Ca2CuN2 [#139] by PBEsol -> electronic DOS in a window of about ±0.4 eV centered on the Fermi energy 0.596 states/eV per atom
SnSi6C [P3m1] by PBEsol (remark: doubtful) -> electronic DOS in a window of about ±0.4 eV centered on the Fermi energy 0.168 states/eV per atom
B2 TiRu, Cu atom occupying a Ti lattice site, 6.25% Cu by PBEsol -> electronic DOS in a window of about ±0.4 eV centered on the Fermi energy 0.380 states/eV per atom
ScIr2In [#225], neutral vacancy on the In sublattice, 32-atom cell, from the pure elements by LDA (remark: doubtful: it includes the strain energy of another functional's geometry) -> formation energy E_f 3.94 eV
CaNi2Ga [#194] by MACE-MPA-0 (machine-learned potential) -> shear modulus (VRH average) 33.71 GPa, polycrystalline Young's modulus (Hill) 86.33 GPa, elastic stiffness constant C11 151.8 GPa, elastic stiffness constant C12 65.98 GPa, elastic stiffness constant C13 25.22 GPa, elastic stiffness constant C33 89.33 GPa
CoTeMoO6 [#18], nanosheet, 1 layer by HSE06 (remark: not the ground state) -> directionally averaged hole effective mass (harmonic mean) 4.517 mₑ, largest local magnetic moment (spin contribution) 2.703 μB
Mg3CuO4 [#221] by r2SCAN -> ΔH_f -2.45 eV atom⁻¹
Co6NiPd [Pmm2] by optPBE-vdW -> electronic DOS in a window of about ±0.4 eV centered on the Fermi energy 1.032 states/eV per atom, electron spin polarization in an energy window around E_F -56.12 %, largest local magnetic moment (spin contribution) 1.616 μB
Mg2Al3GaO8 [Cm], neutral O vacancy (site 6 of 6), 56-atom cell by HSE06 -> computed maximum bandgap in the neighbourhood of the Fermi energy 3.549 eV, computed energy gap between occupied and unoccupied states 3.549 eV
RbTlI2(11-20) surface [#160], 7.4 Å film by r2SCAN+SOC (remark: doubtful: it includes the strain energy of another functional's geometry) -> surface energy σ 0.16 J m-2
BaGaTaO5(010) surface [#15], 9.4 Å film by HSE12 -> computed energy band gap 3.07 eV
monoclinic Ga2S3 [Cc] by HSE03 -> lowest photon energy hν with α ≥ 10 μm⁻¹ 4.028 eV, R(589 nm) 18.19 %, 589 nm refractive index 2.487, optical constant k at λ = 589 nm 0.000, 193 nm refractive index 2.744, optical constant k at λ = 193 nm 1.584
ZnP2(100) surface [#33], 13.8 Å film by r2SCAN -> electron affinity 3.52 eV
β-CeZnPO, S atom occupying an O lattice site, 1 in 8 by PBEsol -> electronic DOS in a window of about ±0.4 eV centered on the Fermi energy 1.607 states/eV per atom, electron spin polarization in an energy window around E_F 70.81 %, total spin moment m_s of the cell 7.978 μB, largest local magnetic moment (spin contribution) 0.797 μB
monazite-type LaVO4, Sn atom occupying a vanadium lattice site, 1 in 4 by r2SCAN+D3(BJ)-ATM (remark: doubtful) -> computed maximum bandgap in the neighbourhood of the Fermi energy 2.444 eV [expt.: undoped LaVO4 (monoclinic monazite, P21/c): band gap 3.5 eV (powder)]
Co3GaGe2 [#191], neutral O in an interstitial position, 36-atom cell by LDA -> electronic DOS in a window of about ±0.4 eV centered on the Fermi energy 0.853 states/eV per atom, largest local magnetic moment (spin contribution) 0.355 μB
TiTaMo4(010) surface [#65], 4.8 Å film by PBEsol -> surface energy σ 3.94 J m-2
Sc2Hf2PdPt11 [#139] by r2SCAN -> atomic volume 15.9 Å3/atom
TiPdAu2 [#59] by LDA (remark: doubtful: it includes the strain energy of another functional's geometry) -> ΔH_f -0.48 eV atom⁻¹
RbK3Na2Bi2 [P3m1] by r2SCAN -> cell length a 5.741 Å, lattice parameter c 11.37 Å
Ti4Bi3Sb [#146] by HSE12s -> electronic DOS in a window of about ±0.4 eV centered on the Fermi energy 0.473 states/eV per atom, E_mix (ref. TiBi and TiSb, both P213) 5.007 meV per atom
CsMnAs [#129], neutral antisite Mn on the As sublattice, 24-atom cell by HSE06 (remark: doubtful: this method may have relaxed the cell to another structure than the given one) -> electronic DOS in a window of about ±0.4 eV centered on the Fermi energy 0.251 states/eV per atom
Sc4Ga3Si [#25] by HSE06 -> electronic DOS in a window of about ±0.4 eV centered on the Fermi energy 0.547 states/eV per atom
La2Ag3GaAl4 [#115] by PBEsol -> electronic DOS in a window of about ±0.4 eV centered on the Fermi energy 0.481 states/eV per atom
GaAl6Sb7 [R3m] by HSE06 -> computed maximum bandgap in the neighbourhood of the Fermi energy 1.398 eV, computed energy gap between occupied and unoccupied states 1.398 eV
Ba3Fe2InO9 [#164], neutral vacancy on the Fe sublattice, 30-atom cell by AM05 (remark: doubtful) -> electron spin polarization in an energy window around E_F -14.02 %, total spin moment m_s of the cell 10.27 μB
Bi2Ge3O9 [#176], Ga atom occupying a Ge lattice site, 1 in 6 by MACE-MPA-0+D3(BJ) (machine-learned potential) -> substitution energy 1.10 eV
SnGe2 [#119], Al atom occupying a Ge lattice site (next to 4 Sn), 1 in 20 by r2SCAN -> electronic DOS in a window of about ±0.4 eV centered on the Fermi energy 0.148 states/eV per atom
SrPd4Si2(001) surface [#136], 5.6 Å film by r2SCAN+SOC -> electronic DOS in a window of about ±0.2 eV centered on the Fermi energy 0.371 states/eV per atom
β-Mn3Al9Si by HSE06 (remark: doubtful: the moment doesn't fit the electron count, so bands are partly filled on this k-mesh) -> computed energy gap between occupied and unoccupied states 0.000 eV, largest local magnetic moment (spin contribution) 2.505 μB
BaMg2Sn2 [P4/nmm], (100) surface, 7.3 Å film by r2SCAN -> mean nearest-neighbour distance 3.001 Å, distance between the top and bottom atomic planes of the slab 5.434 Å, shortest interatomic distance 2.744 Å
CdPb3SSeTe2 [#69] by PBEsol -> atomic volume 30.1 Å3/atom